Compound, Symmetry, measured, Method, Remark, net spin moment [μB/atom]
double perovskite Ba2NiWO6, -, -, rVV10, in its own antiferromagnetic order, 0.00
elpasolite Cs2NaFeCl6, -, -, DFT (LDA), in its own antiferromagnetic order, 0.00
orthorhombic CuGeO3, Pmma, -, BLYP, it relaxed far from the starting structure; in its own antiferromagnetic order, 0.00
Y-211 (BaY2CuO5), -, -, r2SCAN+U, in its own antiferromagnetic order, 0.00
SmRh2, Fd-3m, saturation moment per atom 0.177 μB (cubic Laves), PBE0, 4f moments left out, 0.00
LiCrGe2O6, P21/c, -, RPBE, -, 0.30
D8₈ Mn5Si3, -, -, DFT-r2SCAN, -, 1.75
FeB-type MnB, -, saturation moment per atom 0.96 μB, rVV10, -, 0.87
C15 HfV2, Fd-3m, -, BEEF-vdW, -, 0.00
Na2MnGe2Se6, I4/mcm, -, r2SCAN+D4, in its own antiferromagnetic order, 0.00
double perovskite Ba2CoWO6, -, "saturation moment per atom 0.21 μB (in a saturating field, 1.6 K, pulsed-field magnetization)", r2SCAN+D4, in its own antiferromagnetic order, 0.00
YbAgGe, P-62m, -, PBE0, -, 0.00
perovskite NaMnF3, -, -, revTPSS, in its own antiferromagnetic order, 0.00
spinel HgCr2Se4, -, saturation moment per atom 0.806 μB (spinel), rVV10, -, 0.86
MnP-type IrSi, Pnma, -, DFT-r2SCAN, -, 0.00
Sc5Sn3, P63/mcm, -, DFT-PBE, -, 0.00